| compound | space group | theory | volume [Å^3/atom] | measured |
|---|---|---|---|---|
| Ni2CuTe4 | Fd-3m | MACE-MPA-0 (machine-learned potential) | 22.9 | - |
| BaGe3 | P63/mmc | PET-OMAD-S (machine-learned potential) | 24.6 | - |
| MgAl2O4 spinel | Fd-3m | DFT-PBEsol | 9.5 | volume = 9.45 Å³/atom (diffraction) |
| Ir2GaPb | P-6m2 | DFT-PBE | 19.3 | - |
| TiVGe4 | F222 | DFT-PBE | 15.5 | - |
| Cs2SiF6 | Fm-3m | DFT-PBE | 20.1 | volume = 19.52 Å³/atom (diffraction) |
| PbZrBr6 | P312 | rev-vdW-DF2 | 34.5 | - |
| Au4Ag | P-1 | DFT-PBEsol | 16.9 | - |
| NaTaO3 | R3c | MACE-MPA-0 (machine-learned potential) | 12.3 | NaTaO3 (Pnma): volume = 11.74 Å³/atom (diffraction) |
| W3Au | Fm-3m | PET-OMat-S (machine-learned potential) | 16.6 | - |
| NaLiNb2O6 | C2/c | DFT (r2SCAN) | 13.1 | - |
| Ca2TiSnO6 | P4/mmm | MACE-MPA-0+D3(BJ) (machine-learned potential) | 12.4 | - |